DFT (r2SCAN) run on monoclinic Au2AgCoIn2 (C2) (remark: not the ground state) finished: calculated electronic band gap = 0.0 eV
hybrid DFT (HSE06) run on GaAlBAs3 (P3m1), +3% biaxial strain in the (0001) plane, other dimensions held finished: calculated electronic band gap = 0.8 eV
hybrid DFT (HSE06) run on Ru2Al3 (I4/mmm), -2% uniaxial strain along [100] finished: calculated electronic band gap = 0.0 eV
hybrid DFT (HSE06) run on monoclinic Hg3Zn3Se4Te2 (Cm), at a pressure of 0.5 GPa finished: calculated electronic band gap = 0.8 eV
vdW-DF3-opt1 run on Pb2Cd2S3Te (Pm), +4.5% uniaxial strain along [010] finished: calculated electronic band gap = 0.8 eV
DD-r2SCANH run on monoclinic BaHfSb2O8 (C2/m) finished: calculated electronic band gap = 5.9 eV
r2SCAN50 run on hexagonal Cs2AgAuTe2 (P-6m2), -1% uniaxial strain parallel to [0001] finished: calculated electronic band gap = 2.7 eV
AM05 run on cubic KAg3ZrSe4 (P-43m), +0.8% uniaxial strain parallel to [110] finished: calculated electronic band gap = 1.2 eV
DFT (PBEsol) run on orthorhombic InAl3Sb4 (Amm2) finished: calculated electronic band gap = 0.8 eV
hybrid DFT (HSE06) run on tetragonal Sc4ZrO4 (I4/m) finished: calculated electronic band gap = 0.0 eV
PBEsol+DMFT run on tetragonal HfTi2Zn (P4/mmm) finished: calculated electronic band gap = 0.0 eV
DD-RSH-CAM run on CsLiPdF6 (P312) finished: calculated electronic band gap = 9.0 eV
PBEsol+DMFT run on ZrWMoN2 (Cc) finished: calculated electronic band gap = 0.0 eV
DFT (PBEsol) run on rhombohedral InGa3P3As (R3m) finished: calculated electronic band gap = 0.3 eV
hybrid DFT (HSE06) run on Sr3BPO3 (P63/mmc), on the lattice of Ba3BPO3 finished: calculated electronic band gap = 2.3 eV
r2SCAN+rVV10 run on tetragonal CaRhCoP2 (I-4m2), sheared by +1.5% between the [110] and [001] axes finished: calculated electronic band gap = 0.0 eV
hybrid DFT (HSE06) run on Ge3C (R-3m), on the lattice of Si3C finished: calculated electronic band gap = 0.0 eV
hybrid DFT (HSE06) run on orthorhombic Rb2PdS2 (Immm) finished: calculated electronic band gap = 2.3 eV
DD-r2SCANH run on Cd4HgSSe4 (R3m), +0.8% biaxial strain in the (0001) plane finished: calculated electronic band gap = 1.1 eV
GW (G0W0 from PBEsol) run on CsCl-type iron monoaluminide finished: calculated electronic band gap = 0.0 eV [measured: band gap = 0 eV (metallic, no gap)]
DFT (r2SCAN) run on monoclinic PtNiCuAl2 (Cm) finished: calculated electronic band gap = 0.0 eV
WC run on orthorhombic InGaAsBi (I212121) finished: calculated electronic band gap = 0.0 eV
HISS+SOC run on tetragonal InAlP2 (I-42d) finished: calculated electronic band gap = 2.6 eV [measured: In0.5Al0.5P (zincblende random alloy, F-43m): smallest direct gap = 2.6 eV (film, low-temperature optical absorption)]
hybrid DFT (HSE06) run on rhombohedral ZnCAs2 (R-3m) finished: calculated electronic band gap = 0.0 eV